Calculated properties

With rVV10, we obtain for PtPdSe$_4$O$_{10}$ in P$\bar{1}$ an average volume per atom of 14.8 Å3/atom.
With rSCAN, we obtain for NbTiHf$_2$N$_4$ in Pmn2$_1$ (-2% biaxial strain in the (001) plane) an average volume per atom of 10.5 Å3/atom.
With PET-OMat-S (machine-learned potential), we obtain for cubic perovskite HgCsF$_3$ (+1.2% biaxial strain in the (001) plane) an average volume per atom of 20.7 Å3/atom. As measured, unstrained HgCsF3 (Pm-3m) has a volume of 19.09 Å³/atom (diffraction).
Calculations on ordered Zr$_{0.25}$Ti$_{0.75}$Si in Pm (+3.6% biaxial strain in the (001) plane) with PET-OMAD-S (machine-learned potential) yield an average volume per atom of 15.9 Å3/atom.
With PET-MAD-S 1.6 (machine-learned potential), we obtain for SiO2 in Pna21 (-0.75% uniaxial strain along [001]) an average volume per atom of 14.6 Å3/atom. Measurements on unstrained SiO2 (P3221) find a volume of 12.56 Å³/atom (298 K, diffraction).
With PBE, we obtain for Cd4Mg3ZnTe8 in I-4m2 (at 0.5 GPa) an average volume per atom of 34.9 Å3/atom.
Calculations on GaP in R$\bar{3}$m with PET-OMat-S (machine-learned potential) yield an average volume per atom of 21.1 Å3/atom. When GaP (F-43m) is measured, the volume is 20.24 Å³/atom (diffraction).
With PBE, we obtain for ordered GeS$_{0.5}$Se$_{0.5}$ in Pmm2 an average volume per atom of 22.3 Å3/atom.